Simulation summary

Crystal	Space group	System	Theory	Remark	Result	measured
intermetallic Pt2NiIrAl6	No. 156	-	PBEsol+DMFT	-	largest lasting moment of a d shell in the paramagnet 0.014 μB; largest instantaneous moment of a d shell 0.952 μB; mass enhancement of the quasiparticles 1.035	-
cadmium tantalum niobium oxide Cd4TaNbO9	No. 158	-	r²SCAN	-	density 7.320 g/cm³; mean distance to the nearest neighbour 2.037 Å; lattice constant a 5.573 Å; lattice constant c 14.63 Å; mean distance from the Cd site to its 6 nearest neighbours 2.336 Å	-
Nb3TiSi2Sn2	No. 156	-	HSE06	-	volume 18.7 Å³/atom	-
HgPb5SSe5	No. 146	-	HSE06	-	formation energy -0.45 eV/atom	-
Hg8S3O2SeTe2	No. 25	-	SevenNet-l3i5 (machine-learned potential)	-	formation energy -0.11 eV/atom	-
Ti3VTe6	R-3	-	vdW-DF-cx	-	density of states within about 0.2 eV of the Fermi level 0.770 states/eV per atom; spin polarisation near the Fermi level 16.35 %; largest spin moment on one atom 2.106 μB	-
FePt3	P4/mmm	-	PBEsol	not the ground state	volume 14.2 Å³/atom	FePt3 (Pm-3m): volume 14.42 Å³/atom (diffraction)
Rh4Ga3Ge	R3	on the lattice of Co4Ga3Ge	WC	-	density of states within about 0.2 eV of the Fermi level 0.456 states/eV per atom	-
AgCu2BiSe4	I-42m	-	r²SCAN	-	density 6.322 g/cm³; mean distance to the nearest neighbour 2.469 Å; lattice constant a 5.834 Å; lattice constant c 11.73 Å; mean distance from the Bi site to its 4 nearest neighbours 2.741 Å	-
intermetallic Ag8Ga	No. 139	-	HSEsol	-	volume 16.7 Å³/atom	-
Sc2PdAu	P4/mmm	-	LDA	-	density of states within about 0.4 eV of the Fermi level 0.806 states/eV per atom	-
tin telluride SnTe2	No. 205	-	PBEsol	-	elastic constant C11 28.10 GPa; elastic constant C12 33.87 GPa; elastic constant C44 1.81 GPa	-
intermetallic RuAl2	No. 139	+0.5% uniaxial strain along [001]	revTPSS	-	volume 13.7 Å³/atom	-
nickel platinum selenide NiPtSe2	No. 58	on the lattice of NiPdSe2	PBEsol+DMFT	-	largest lasting moment of a d shell in the paramagnet 0.174 μB; largest instantaneous moment of a d shell 1.028 μB; mass enhancement of the quasiparticles 1.324	-
chromium silicide CrSi2	No. 70	+2.25% shear strain between [010] and [100]	PBEsol	doubtful	theoretical band gap 0.00 eV	unstrained CrSi2 (C40, P6222): band gap 0.35 eV (thermal gap, resistivity and Hall effect)
C5H5N3O	No. 2	at 4 GPa	r2SCAN+D3(BJ)	-	volume 7.9 Å³/atom	C5H5N3O (P-1) at ambient pressure: volume 9.62 Å³/atom (122 K, diffraction)
intermetallic Co5CuTi6	No. 65	-	SevenNet-0 (machine-learned potential)	-	shear modulus (Hill average) 22.19 GPa; Young's modulus (Hill average) 63.54 GPa; Poisson's ratio (Hill average) 0.432; longitudinal speed of sound in a polycrystal 5.252 km/s; transverse speed of sound in a polycrystal 1.820 km/s; elastic Debye temperature 259.8 K	-
Sr9Cd4Bi9	Pbam	+2% biaxial strain in the (010) plane	WC	-	density of states within about 0.4 eV of the Fermi level 0.309 states/eV per atom	-
CH3N3O2Se	No. 2	at 4 GPa	r2SCAN+D4	-	volume 10.0 Å³/atom	-
cesium silver zirconium selenide Cs2Ag2ZrSe4	No. 21	-	r²SCAN	-	formation energy -1.18 eV/atom	-
Sb2Ga2P3As	No. 156	-	PBEsol	-	density of states within about 0.2 eV of the Fermi level 0.354 states/eV per atom	-
tantalum rhenium germanide TaReGe	No. 189	on the lattice of TaCrGe	r²SCAN	-	theoretical band gap 0.00 eV	-
ilmenite TiNiO3	No. 148	-2% uniaxial strain along [0001]	HSE06	-	magnetic moment 0.40 μB/atom	unstrained TiNiO3 (R-3): saturation moment per atom 0.446 μB (in a saturating field, 1.5 K, pulsed-field magnetisation)
strontium rhodium gallium oxide SrRhGaO6	No. 149	-	PET-OMat-S (machine-learned potential)	-	lowest optical phonon at the zone centre (negative if imaginary) 116.0 cm⁻¹	-